ScTiAu2 (space group P4/mmm); HSE06 hybrid DFT; theoretical band gap: 0.00 eV
orthorhombic perovskite MgTiO3 (space group Pnma); HSE06 hybrid DFT; theoretical band gap: 4.05 eV; vs experiment: MgTiO3 (geikielite, R-3): band gap 3.7 eV
CdZnPb2As4 (space group I-4), same cell size and shape as CdZnPb2Sb4; r²SCAN+SOC; theoretical band gap: 0.00 eV
NbAs (space group R3m); HSE06 hybrid DFT; theoretical band gap: 0.00 eV; vs experiment: NbAs (I41md): band gap 0 eV (a metal, no gap)
Tl2HSeBr (space group P21/m), (001) plane strained biaxially by +1.2%; GAM; theoretical band gap: 1.60 eV
InNbO4 (space group C2/m); HSE06 hybrid DFT; theoretical band gap: 5.05 eV
Hg2Be3S5 (space group R3m); HSEsol; theoretical band gap: 1.89 eV
LaZnGa2 (space group R-3m); HSE06 hybrid DFT; theoretical band gap: 0.00 eV
LiIrS2 (space group P-3m1); DFT-LDA; theoretical band gap: 1.05 eV
Co2B (space group I4/mcm); HSEsol; theoretical band gap: 0.00 eV; vs experiment: band gap 0 eV (a metal, no gap)
RbHS (space group I4/m), same cell size and shape as CsHS; SCAN0; theoretical band gap: 5.06 eV
SrY2O4 (space group Fd-3m), on the lattice of SrIn2O4; DFT-LDA; theoretical band gap: 3.98 eV; vs experiment: unstrained SrY2O4 (Pnma): band gap 6.1 eV (vacuum-ultraviolet reflectance)
2H-WTe2 (space group P63/mmc); DFT-LDA; theoretical band gap: 0.86 eV; vs experiment: WTe2 (1T'): band gap 0.06 eV (monolayer, film, epitaxial, approximate, spin-orbit gap, STS and ARPES)
CaNiC2 (space group Amm2); HSE06 hybrid DFT (remark: doubtful); theoretical band gap: 0.54 eV
ZrPd2Ga (space group Fm-3m); HSE12; theoretical band gap: 0.00 eV
CoIr3 (space group P4/mmm); DFT (PBEsol); theoretical band gap: 0.00 eV